Calculations on NbRbO₂ in P6₃/mmc, no. 194 with r2SCAN+rVV10 yield an average volume per atom of 13.5 Å^3/atom.
Calculations on AlBaKF₆ in P6₃mc, no. 186 with DFT (r2SCAN) yield an average volume per atom of 14.1 Å^3/atom.
With DFT (r2SCAN), we obtain for Hg3Tl in Pm-3m an average volume per atom of 27.3 Å^3/atom. Experimentally, Hg3Tl (Pm-3m) has a volume of 24.72 Å³/atom (diffraction).
Calculations on Rh₂FeS₄ in Fd3̄m, no. 227 with DFT (r2SCAN) yield an average volume per atom of 17.2 Å^3/atom.
With r2SCANh, we obtain for W₂ScC in I4/mmm, no. 139 an average volume per atom of 14.7 Å^3/atom.
Calculations on orthorhombic BaCl₂ in Pnma, no. 62 with DFT (r2SCAN) yield an average volume per atom of 29.6 Å^3/atom. Experimentally, it has a volume of 29.24 Å³/atom (diffraction).
With DFT (r2SCAN), we obtain for AlBeRe₂Si₂ in P4mm, no. 99 an average volume per atom of 12.7 Å^3/atom.
With hybrid DFT (HSE06), we obtain for SrH₂ in P4/nmm, no. 129 an average volume per atom of 15.2 Å^3/atom. In the lab, SrH2 (Pnma) shows a volume of 14.93 Å³/atom (293 K, diffraction).
With DFT (r2SCAN), we obtain for Ni5CuGaTe2 in I4mm an average volume per atom of 15.0 Å^3/atom.
With DFT (r2SCAN), we obtain for NaTaN2 in R-3m an average volume per atom of 12.0 Å^3/atom.
Calculations on Zr3Fe in C2/m with DFT (r2SCAN) yield an average volume per atom of 20.2 Å^3/atom. In the lab, Zr3Fe (Cmcm) shows a volume of 20.09 Å³/atom (diffraction).
Calculations on BiPbAu in I4mm, no. 107 with r2SCAN+rVV10 yield an average volume per atom of 25.9 Å^3/atom.
Calculations on HfGeTe3 in P21/m with r2SCAN+rVV10 yield an average volume per atom of 30.7 Å^3/atom.
With DFT (PBE), we obtain for Ca3NiGa2Ge3 in P-62m an average volume per atom of 20.8 Å^3/atom.
Calculations on InMgF₃ in Pm3̄m, no. 221 with DFT (r2SCAN) yield an average volume per atom of 13.5 Å^3/atom.
With DFT (r2SCAN), we obtain for Ga₂SrBr₆ in Pnma, no. 62 an average volume per atom of 32.6 Å^3/atom.